compound & symmetry & case & measured & functional & result \\
\hline
B1 calcium selenide & - & - & - & LDA & volume 24.6 Å³ per atom \\
GeSi2N4 & Pm & In substituting for Si (site 1 of 4), 1 in 8 & - & PET-OMat-S (machine-learned potential) & substitution energy 5.66 eV \\
SnSi7 & P-43m & neutral Si vacancy (next to 4 Si), 32-atom cell, Sn-rich & - & r2SCAN & defect formation energy 3.07 eV \\
1T-germanium diiodide & - & isolated sheet, 3-layer & bulk GeI2 (P-3m1): band gap 2.59 eV (optical measurement) & rev-vdW-DF2 & theoretical smallest direct gap 2.055 eV \\